Simulation summary

According to r²SCAN, Ga2O5SrZn (space group C2, monoclinic) has a theoretical density of 5.370 g/cm3, an average nearest-neighbour interatomic distance of 1.918 Å, a cell parameter a of 7.118 Å, a lattice constant b of 10.24 Å, a cell parameter along the c axis of 3.246 Å and an angle β between the conventional lattice vectors a and c of 103.2 degrees.

According to WC, β-BeO (at 5 GPa) has a cell volume per atom of 7.1 A^3/atom. Experimentally, BeO (P42/mnm) at ambient pressure has a volume of 6.97 Å³/atom (diffraction).

According to WC, Cl4Cs3Rb (space group Cmmm, orthorhombic) (remark: doubtful: it includes the strain energy of another functional's geometry) has an enthalpy of formation of -2.01 eV atom⁻¹.

According to r²SCAN, Li6OTe2 (space group P-3m1, trigonal) has a calculated electronic band gap of 2.09 eV.

At the rSCAN level, GeNi2PY (space group I4mm, tetragonal) shows a N(E) within ~0.2 eV of E_F of 0.428 states/eV per atom.

According to r2SCAN+D3(BJ), As3P (space group P-3m1, trigonal) has a theoretical density of 4.462 g/cm3, an average nearest-neighbour interatomic distance of 2.360 Å, a cell parameter a of 7.018 Å, a cell parameter along the c axis of 4.463 Å, a mean interatomic distance between phosphorus and its 3 nearest neighbouring atoms of 2.360 Å and a mean interatomic distance between arsenic and its 3 nearest neighbouring atoms of 2.443 Å.

At the GGA-PBEsol level, Al4NAs2Sb (space group I-4) shows an enthalpy of formation of -0.42 eV atom⁻¹.

At the HSE level, InTiZr (space group I4mm, tetragonal) shows a N(E) within ~0.2 eV of E_F of 0.481 states/eV per atom and a Fermi velocity averaged over the Fermi surface of 4.424 10⁵ m/s.

At the r²SCAN level, HgMgP4Si2 (space group I-4, tetragonal) shows a cell volume per atom of 21.0 A^3/atom.

At the HSE level, CdSe4TeZn4 (space group Imm2, orthorhombic) (at 0.5 GPa) (remark: without LO-TO splitting) shows a top zone-centre optical mode of 231 cm^-1.

According to GGA-PBEsol, PbZn3SSe3 (space group P3m1) (remark: without LO-TO splitting) has a top zone-centre optical mode of 281 cm^-1.

At the HSE level, I4KPbTl (space group Cm, monoclinic) shows an enthalpy of formation of -1.05 eV atom⁻¹.

At the LDA level, Lu2Hf2O5Se2 (space group I4/mmm) shows an average electron effective mass of 0.57 mₑ.

At the vdW-DF-cx level, GaMn3 (space group Fm-3m, cubic) (remark: not the ground state; doubtful: it includes the strain energy of another functional's geometry) shows an enthalpy of formation of 0.27 eV atom⁻¹.

At the GGA-PBEsol level, Al4As4CdS (space group R3m, rhombohedral) (remark: doubtful) shows an average electron effective mass of 0.12 mₑ.

According to HSE, CdCN2 (space group R-3m) (-1% biaxial strain in the (0001) plane) has a calculated direct band gap of 3.754 eV.

At the LDA level, PtRhSi2Ti2 (space group P-6m2, hexagonal) shows a calculated electronic band gap of 0.00 eV.

According to SOGGA11-X, delafossite AgAlO2 (space group R-3m, rhombohedral) (-2.25% uniaxial strain along [1-100]) has a calculated direct band gap of 6.238 eV.

According to optB86b-vdW, Cu3Mn (space group R-3m, rhombohedral) (remark: not the ground state) has a N(E) within ~0.2 eV of E_F of 0.632 states/eV per atom, a Fermi velocity averaged over the Fermi surface of 3.686 10⁵ m/s, a near-E_F spin polarization of -39.12 % and a maximum spin magnetic moment on a single atom of 3.340 μ_B.

At the GGA-PBEsol level, HgZn2SeTe2 (space group Imm2) (-0.5% uniaxial strain along [010]) shows a lowest optical phonon frequency at Γ (imaginary shown as negative) of 28.69 cm^-1.

According to HSE, CuCd2GaSe4 (space group I-4) (on the lattice of CuCd2GaS4) (remark: without LO-TO splitting) has a top zone-centre optical mode of 302 cm^-1.

At the r²SCAN level, AsIn3S3 (space group Cm, monoclinic) (remark: doubtful) shows a hole conductivity effective mass (directional harmonic mean) of 0.710 mₑ.

At the PBE0 level, Ba2BrSb (space group R-3m, rhombohedral) shows a calculated electronic band gap of 2.19 eV.

At the LDA level, Ge2NP3 (space group P21, monoclinic) shows a cell volume per atom of 15.7 A^3/atom.

According to r²SCAN, GaLi2Pd (space group F-43m, cubic) has a theoretical density of 5.707 g/cm3, an average nearest-neighbour interatomic distance of 2.619 Å, a cell parameter a of 6.047 Å and a ⟨d_NN⟩ (Pd site, 8-fold coordination) of 2.619 Å.

At the CHGNet 0.3.0 (machine-learned potential) level, Co3GaSc2 (space group R-3m, rhombohedral) (at 10 GPa) shows a cell volume per atom of 13.3 A^3/atom.

According to GGA-PBEsol, Al3Cu5 (space group Cmmm, orthorhombic) has an enthalpy of formation of -0.20 eV atom⁻¹.

At the HSE level, MgTe3Zn2 (space group Cmc21, orthorhombic) shows a calculated electronic band gap of 2.70 eV.

At the r2SCAN+D3(BJ) level, AsBi3S6 (space group R3m, rhombohedral) shows a calculated electronic band gap of 0.60 eV.

At the r2SCAN+SOC level, Hf4N2PSn (space group P-6m2, hexagonal) shows an enthalpy of formation of -1.32 eV atom⁻¹.

According to MACE-MPA-0 (machine-learned potential), D022 Al3Ta (space group I4/mmm, tetragonal) (+2% biaxial strain in the (001) plane) has a lowest optical phonon frequency at Γ (imaginary shown as negative) of 164.5 cm^-1.

According to HSE, Te (space group P3121, trigonal) (-1% uniaxial strain along [0001]) has a cell parameter a of 4.704 Å, a cell parameter along the c axis of 5.747 Å, a theoretical density of 5.772 g/cm3, an average nearest-neighbour interatomic distance of 2.789 Å, a shortest center-to-vertex distance in the Te coordination polyhedron of 2.789 Å and a longest Te bond length in the first coordination shell of 2.789 Å. When unstrained Te (A8, P3121) is measured, the density is 6.235 g/cm³ (293 K). When unstrained Te (hexagonal, helical chains, P3121) is measured, a = 4.45, c = 5.95 Å (295 K).